Compound; Space group; Case; Method; Remark; Highest optical phonon frequency at Γ [cm-1]; experimental value
tetragonal Cs2RbTlCl4; I4/mmm; ε_[001] = -1%, uniaxial; PBEsol+D3(BJ); without LO-TO splitting; 164; -
hexagonal SnMgSe2; P63mc; -; rVV10; without LO-TO splitting; 293; -
tetragonal V2MoAu; P4/mmm; lattice parameters set to Ti2MoAu values; r2SCAN; without LO-TO splitting; 252; -
ilmenite-type NiTiO3; -; -; PBEsol; "not the ground state; without LO-TO splitting"; 659; highest zone-centre phonon = 705 cm⁻¹ (powder, Raman spectroscopy)